Q: What does DFT (r2SCAN) give for InO4Sb (space group P21/c) (no spin)?
A: The theoretical minimum direct band gap is 1.68 eV.

Task: estimate the hybrid DFT (HSE06) result for C3N6Y2 (space group R-3c).
Answer: theoretical minimum direct band gap 5.34 eV, theoretical band gap including spin-orbit coupling 5.25 eV, D_calc 2.77 g/cm3 and decomposition energy ΔEd (compound minus competing phases) -177 meV/atom

Task: estimate the hybrid DFT (HSE06) result for BaSiN2 (space group Cmce).
Answer: theoretical minimum direct band gap 4.30 eV
As measured, it has an optical gap of 4.1 eV (roughly, at an unstated temperature).

Q: What does hybrid DFT (HSE06) give for BaHgO2 (space group R-3m)?
A: The theoretical minimum direct band gap is 3.99 eV and the theoretical band gap including spin-orbit coupling is 3.91 eV.

Task: estimate the hybrid DFT (HSE06) result for Tl3PrS3 (space group R-3) (remark: 4f levels left out).
Answer: theoretical minimum direct band gap 2.20 eV and theoretical band gap including spin-orbit coupling 2.12 eV

Q: What does HSEsol give for CsErSe2 (space group R-3m) (remark: 4f levels left out)?
A: The theoretical minimum direct band gap is 3.33 eV and the theoretical band gap including spin-orbit coupling is 2.30 eV.

Q: What does r2SCANh give for LaBiO3 (space group R3c)?
A: The theoretical minimum direct band gap is 4.55 eV, the theoretical band gap including spin-orbit coupling is 3.98 eV, the D_calc is 7.67 g/cm3 and the decomposition energy ΔEd (compound minus competing phases) is 91 meV/atom.

Task: estimate the hybrid DFT (HSE06) result for MoO6Sc2 (space group P321).
Answer: theoretical minimum direct band gap 3.78 eV

Task: estimate the hybrid DFT (HSE06) result for KO8P2Ta (space group P21/c).
Answer: theoretical minimum direct band gap 6.02 eV

Q: What does HSEsol give for ordered MgTe0.5Se0.5 (space group R3m)?
A: The theoretical minimum direct band gap is 2.55 eV, the theoretical band gap including spin-orbit coupling is 2.26 eV and the D_calc is 3.62 g/cm3.

Q: What does hybrid DFT (HSE06) give for GaS6Y3 (space group R3)?
A: The theoretical minimum direct band gap is 2.79 eV.
In experiments on GaS6Y3 (Cmc21), the band gap is 2.88 eV (powder, optical absorption edge).

Q: What does hybrid DFT (HSE06) give for Cd3MnTe4 (space group I-42m)?
A: The theoretical minimum direct band gap is 1.89 eV.

Task: estimate the hybrid DFT (HSE06) result for CdGaSbTe (space group Pmn21).
Answer: theoretical minimum direct band gap 0.96 eV

Task: estimate the HSE06+D3 result for CdI2-type Br2Mg (space group P-3m1).
Answer: theoretical minimum direct band gap 5.63 eV, D_calc 3.99 g/cm3 and decomposition energy ΔEd (compound minus competing phases) -920 meV/atom
In the lab, it shows a band gap of 8.2 eV and a density of 3720 kg/m³ (298 K).

Q: What does HSE06+D3 give for In2SiTe (space group I-42d)?
A: The theoretical minimum direct band gap is 1.27 eV, the D_calc is 5.24 g/cm3 and the decomposition energy ΔEd (compound minus competing phases) is 121 meV/atom.

Task: estimate the hybrid DFT (HSE06) result for CCaN2 (space group R-3m).
Answer: theoretical minimum direct band gap 5.69 eV

Q: What does hybrid DFT (HSE06) give for Li6O6U (space group R-3m)?
A: The theoretical minimum direct band gap is 4.06 eV and the theoretical band gap including spin-orbit coupling is 3.70 eV.

Q: What does hybrid DFT (HSE06) give for beta-O2Pt (space group Pnnm)?
A: The theoretical minimum direct band gap is 2.19 eV.

Q: What does hybrid DFT (HSE06) give for anti-Ruddlesden–Popper As2Ca4O?
A: The theoretical minimum direct band gap is 2.19 eV.

Task: estimate the hybrid DFT (HSE06) result for rhombohedral Bi2Te3 (space group R-3m).
Answer: theoretical minimum direct band gap 0.91 eV
In the lab, it shows a smallest direct gap of 0.18 eV.

Q: What does hybrid DFT (HSE06) give for O7Sc2Ti2 (space group C2/m)?
A: The theoretical minimum direct band gap is 5.58 eV.

Q: What does hybrid DFT (HSE06) give for AgMg2GaSe4 (space group Pmn21)?
A: The theoretical minimum direct band gap is 2.56 eV.

Task: estimate the hybrid DFT (HSE06) result for Cd2MgSSe2 (space group Cmc21).
Answer: theoretical minimum direct band gap 2.46 eV

Q: What does hybrid DFT (HSE06) give for TiSn2O4 (space group P42/mbc)?
A: The theoretical minimum direct band gap is 2.00 eV.
Measurements on it find a band gap of 1.5 eV (powder, surface photovoltage spectroscopy).